DFT results

We ran r²SCAN+U on SrCrSnP3O12 in R-3 and found that its average volume per atom is 12.8 A^3/atom. Experimentally, SrCrSnP3O12 (R-3) has a volume of 12.79 Å³/atom (diffraction).